Simulation summary

We ran r2SCAN0 on AgCuCr₂O₄ (C2/m) (+6.75% shear strain between [100] and [010]) and found that its net moment is 0.75 μB per atom. We ran RPBE on γ′-Fe₄C (Pm-3m) (+1.5% uniaxial strain along [111]) and found that its net moment is 1.64 μB per atom. When SmPtGa3 (I-4m2) is calculated with DFT-PBEsol (remark: not the ground state), the net moment is 1.15 μB per atom. When Ba3Sr3Mn2N6 (P-6) (+3% biaxial strain in the (0001) plane) is calculated with revPBE, the net moment is 0.15 μB per atom. When Fe₂SSe (C222) is calculated with DFT-PBEsol, the net moment is 0.00 μB per atom. We ran DFT-PBEsol on Fe₃PdNi₂ (C2/m) (+2% biaxial strain in the (001) plane, other dimensions held) and found that its net moment is 1.61 μB per atom. When L10 iron platinum (P4/mmm) is calculated with PBE+rVV10L, the net moment is 1.63 μB per atom. Experiment gives it a net moment of 1.7 μB/atom. When corundum vanadium sesquioxide (+3% shear strain between [11-20] and [1-100]) is calculated with DFT-PBEsol, the net moment is 0.44 μB per atom. When Ti₄CoNiCu₂ (P4mm) (+3.6% biaxial strain in the (110) plane, other dimensions held) is calculated with DFT (r2SCAN), the net moment is 0.17 μB per atom. We ran WC on Mn₂RhGa (P4/mmm) and found that its net moment is 1.85 μB per atom. When L10 PdNi (P4/mmm) is calculated with DFT-PBEsol, the net moment is 0.52 μB per atom. When Rb2MoCl6 (Fm-3m) is calculated with WC, the net moment is 0.22 μB per atom. When MnCu₂Nb₂O₈ (C2/c) is calculated with DFT (r2SCAN), the net moment is 0.23 μB per atom. When Sr₂CaMn₃O₆ (Fmmm) is calculated with PBE+U, the net moment is 0.00 μB per atom. We ran DFT-PBE on CsFeS₂ (Immm) (+1.5% uniaxial strain along [010]) (remark: doubtful: it relaxed to a cell whose proportions differ from the given one's by over 8%) and found that its net moment is 0.00 μB per atom. We ran PBE+U on NaV₂O₅ (Cmcm) and found that its net moment is 0.12 μB per atom.